Computed values

With PBE, we obtain for FeNiHg4 (space group P6222) an average volume per atom of 19.5 Å3/atom.

With rev-vdW-DF2, we obtain for Sn2Ga2O5 (space group P-3m1) an average volume per atom of 12.8 Å3/atom.

Calculations on InGa3O6 (space group Cm) ([001] axis strained uniaxially by +0.8%) with PET-OMat-S (machine-learned potential) yield an average volume per atom of 11.9 Å3/atom.

Calculations on β-Sn3N4 (space group P63/m) (relaxed from P63/m) with MACE-MPA-0 (machine-learned potential) yield an average volume per atom of 17.1 Å3/atom.

With MS2, we obtain for LaYH6O6 (space group P-6) (+1.2% biaxial strain in the (0001) plane) an average volume per atom of 9.4 Å3/atom.

Calculations on Zn2ScAl3O8 (space group R-3m) (biaxial ε∥ = +1.6%, (0001) plane) with PBEsol yield an average volume per atom of 10.3 Å3/atom.

With PET-OMAD-S (machine-learned potential), we obtain for GaYN2 (space group P3m1) an average volume per atom of 14.6 Å3/atom.

With rVV10+SOC, we obtain for Mg3Hg2ZnS6 (space group P3m1) an average volume per atom of 23.8 Å3/atom.

With PBEsol, we obtain for Mg6SnP (space group Amm2) an average volume per atom of 21.6 Å3/atom.

Calculations on Mn2FeCo (space group Pmmm) (biaxial ε∥ = +1.5%, (001) plane) with MEAM (force field) (remark: doubtful: it relaxed to a cell whose proportions differ from the given one's by over 8%) yield an average volume per atom of 12.0 Å3/atom.

With GFN1-xTB (tight binding), we obtain for SnSi2 (space group Imm2) an average volume per atom of 25.0 Å3/atom.

Calculations on Mn3TlTe3 (space group P63/m) with PBEsol yield an average volume per atom of 21.9 Å3/atom.

Experimentally, unstrained Al4Zr2C5 (R3m) has a volume of 11.86 Å³/atom (diffraction). With r2SCAN, we obtain for Al4Zr2C5 (space group R-3m) (biaxial ε∥ = -0.75%, (0001) plane) an average volume per atom of 11.9 Å3/atom.

Calculations on Hf3NbO8 (space group Amm2) with SevenNet-l3i5 (machine-learned potential) yield an average volume per atom of 11.3 Å3/atom.

With LDA, we obtain for zinc-blende SiGe an average volume per atom of 20.6 Å3/atom.

With PBE, we obtain for Ca2ZrTiO6 (space group Fm-3m) an average volume per atom of 12.9 Å3/atom.